Computed values

SrRuO2S (P4/mmm) / GGA-PBE (remark: doubtful) / net spin moment 0.11 Bohr magnetons per atom
Co10B4CTe (I422), -2% biaxial strain in the (001) plane / GGA-PBE / net spin moment 0.19 Bohr magnetons per atom
mu-Fe6Ta7, ferromagnetic configuration / GGA-PBE / net spin moment 0.56 Bohr magnetons per atom
Na3Mn2F7 (I4/mmm) / PBE+U / net spin moment 0.00 Bohr magnetons per atom
FeNiPt2 (Pmmm), uniaxially strained by -2.4% along [001] / GGA-PBEsol / net spin moment 0.99 Bohr magnetons per atom
FePd (R-3m), -3% (10-10) biaxial strain / DFT-LDA / net spin moment 1.59 Bohr magnetons per atom [lab value: unstrained FePd (alloy, Fm-3m): saturation moment per atom 1.685 μB (magnetic induction)]
MnSb2W (P-3m1) / GGA-PBE / net spin moment 0.46 Bohr magnetons per atom
FeNiO6Si2 (R-3), +1% (0001) biaxial strain / GGA-PBE / net spin moment 0.60 Bohr magnetons per atom
Mn3Sn (P63/mmc), +0.8% biaxial strain in the (0001) plane / GGA-PBEsol / net spin moment 1.25 Bohr magnetons per atom
Ta3Te8V (P3m1) / GGA-PBEsol / net spin moment 0.06 Bohr magnetons per atom
AgCrCu2O4 (C2/c) / r²SCAN / net spin moment 0.12 Bohr magnetons per atom
CoRu (Cmmm) / GGA-PBE / net spin moment 1.22 Bohr magnetons per atom
CrF5Na2 (C2/c) / r²SCAN / net spin moment 0.38 Bohr magnetons per atom
Fe2AsBr (P3m1), at 4 GPa / HSE / net spin moment 0.10 Bohr magnetons per atom
antiperovskite CCo3Sn, -2.4% (001) biaxial strain / WC / net spin moment 0.22 Bohr magnetons per atom
Ni (Fm-3m) / GGA-PBE / net spin moment 0.61 Bohr magnetons per atom [lab value: saturation moment per atom 0.62 μB (experimental value quoted from the CRC Handbook)]